Calculated properties

Pd7CuP2(100) slab in I4/mmm, 5.8 Å slab by DFT (LDA) -> calculated bandgap energy 0.00 eV
Mn3B4 in Immm by PBEsol+DMFT -> calculated bandgap energy 0.00 eV [observed: band gap = 0 eV (metallic, no gap)]
GaAlN2, slab model of the (010) surface, ~8 Å thick by WC -> calculated bandgap energy 1.65 eV
MgTiIrAl(110) slab in F-43m, 8.8 Å slab by DFT (LDA) -> calculated bandgap energy 0.00 eV
Ti2CSb in R-3m, (11-20) surface, 8.0 Å film by hybrid DFT (HSE06) -> calculated bandgap energy 0.00 eV
Mg4In4Sn(001) slab in I4/mmm, 4.4 Å slab by hybrid DFT (HSE06) -> calculated bandgap energy 0.00 eV
CrGeO4 in I41md, (110) surface, 4.4 Å film by DFT (r2SCAN) -> calculated bandgap energy 0.55 eV
Rb2PdH4 in P42/mnm, (100) surface, 8.7 Å film by hybrid DFT (HSE06) -> calculated bandgap energy 4.00 eV
MgGeN2 in I-42d, (110) surface, 8.3 Å film by hybrid DFT (HSE06) -> calculated bandgap energy 3.07 eV [observed: MgGeN2 (Pna21): band gap = 4.28 eV (film, optical transmittance)]
GaAl3BAs5 in Imm2, (100) surface, 5.8 Å film by HSE12s -> calculated bandgap energy 0.00 eV
CaPtH4, slab model of the (001) surface, around 10 Å in thickness, indices relative to the ordered structure's axes, outermost H exchanged for Br by hybrid DFT (HSE06) -> calculated bandgap energy 0.00 eV
Fe2Co3Pd3 in P-1 by PBEsol+DMFT -> calculated bandgap energy 0.00 eV